tetragonal V2Lu2Si3O12 (I4_1/acd); r²SCAN+U+rVV10 (remark: the magnetic order is undecided); magnetic moment: 0.00 μB/atom
cubic GaFeRh2 (110) (Fm-3m); r2SCAN meta-GGA; electron work function: 4.72 eV
monoclinic Si6P2S9 (C2); HSEsol; magnetic moment: 0.00 μB/atom
hexagonal Re4V3N5 (P-6m2); GGA-PBEsol; G: 248 GPa; Young's modulus (Y): 616 GPa
monoclinic Pt5Ni8Co2 (C2/m); r2SCAN meta-GGA; theoretical density: 13.84 g/cm³; energy relative to competing phases: 68 meV/atom; cohesion energy: 5.05 eV atom⁻¹; Fermi-level density of states: 0.88 per eV per atom
monoclinic Ru5Sr6O18 (P2_1/c); r2SCAN meta-GGA; formation energy per atom: -2.08 eV atom⁻¹
Pd2USe4 (I41/a); r2SCAN meta-GGA; theoretical density: 8.08 g/cm³; energy relative to competing phases: 14 meV/atom; cohesion energy: 4.27 eV atom⁻¹
Ta4GaPb2 (I4/mmm), (001) surface; r2SCAN meta-GGA; surface energy σ: 0.11 J m-2
monoclinic LaReO7C (001) (P2_1/c); r²SCAN+rVV10; surface energy σ: 0.38 J m-2
monoclinic WTa35N18 (Cm); r2SCAN meta-GGA; magnetic moment: 0.00 μB/atom
tetragonal Ru4YGe2 (P4_2/mnm); r2SCAN meta-GGA; bulk modulus K: 197 GPa
monoclinic Ba2B4Se13 (P2_1/c); HSE06 hybrid DFT; V/N: 25.7 Å³/atom; vs observed: volume 24.36 Å³/atom (diffraction)
HgCd2F6 (Immm), interstitial H; a hydrogen-like model (on r²SCAN+rVV10's band mass) (remark: a hydrogen-like estimate); depth of the hydrogen interstitial donor level below the conduction band edge, from HSE06: 0.08 eV; deepest defect transition level measured from the nearer of the VBM and CBM (HSE06): 0.08 eV
trigonal ThLi2N2 (P-3m1); r²SCAN+D4; V/N: 12.9 Å³/atom; vs observed: ThLi2N2 (P-3): volume 13.11 Å³/atom (diffraction)
tetragonal Ta5Sr2O9 (P4/mmm), helium interstitial; r2SCAN meta-GGA; total magnetic moment of the cell with one extra He atom relative to the pristine cell: 0.00 μ_B
triclinic Bi7BePd15Ni (P1); r2SCAN meta-GGA; formation energy per atom: -0.21 eV atom⁻¹
rhombohedral Zn2Ca3As2Se2 (10-17) (R-3m); r²SCAN+rVV10; ionization energy: 4.10 eV
triclinic Lu8Si4O21 (P1); r2SCAN meta-GGA; magnetic moment: 0.00 μB/atom
monoclinic NiBa2 (C2/m); r²SCAN+rVV10; specific surface energy of the easiest face in its most favourable termination: 0.35 J m-2; Φ (lowest-energy face, lowest-energy termination): 2.59 eV
orthorhombic YB2C (Pbam); r2SCAN meta-GGA; calculated Eg: 0.00 eV
orthorhombic RhGe2 (Cmce), P at infinite dilution; r2SCAN meta-GGA; ΔH_sol(P): -0.23 eV; solution energy of P at the solubility limit: 0.52 eV; P impurity relaxation volume Ω_rel: -3.2 Å^3; solution enthalpy difference (at saturation minus from the element): 0.75 eV
ThPo2 (Pnma); HSE06 hybrid DFT; calculated Eg: 1.34 eV
Sn3Ta2NbSe3S3 (P63); HSE06 hybrid DFT; calculated Eg: 0.00 eV
hexagonal Mo3Ti2N6 (P6_3/mcm); r2SCAN meta-GGA; G: 151 GPa; Young's modulus (Y): 385 GPa
monoclinic AlZnMg6SbTe7 (Pm), carriers: holes; HSE06 with spin-orbit coupling where it matters, averaged at 300 K, over all directions; HSE06 mean hole effective mass mh*: 0.53 m_e
Ga13SbAs7P7 (R3); HSE06 hybrid DFT; V/N: 22.2 Å³/atom
triclinic Cu2Ni4Te3O12 (P-1); r²SCAN+U; calculated Eg: 1.67 eV
orthorhombic CdSrSiSe4 (110) (Ama2), against: water; HSE06, as a correction to r²SCAN; IP_HSE06: 6.28 eV; HSE06 electron affinity: 3.26 eV
cubic AlZrRu2 (210) (Fm-3m); r2SCAN meta-GGA; electron work function: 3.96 eV
triclinic Na12V4O17 (P1); HSE06 hybrid DFT; calculated smallest direct gap: 4.76 eV
Ca6Mg20In3 (R-3m); r2SCAN meta-GGA; V/N: 26.0 Å³/atom
orthorhombic Si7Se4S10 (Ibam); r²SCAN+rVV10; V/N: 25.3 Å³/atom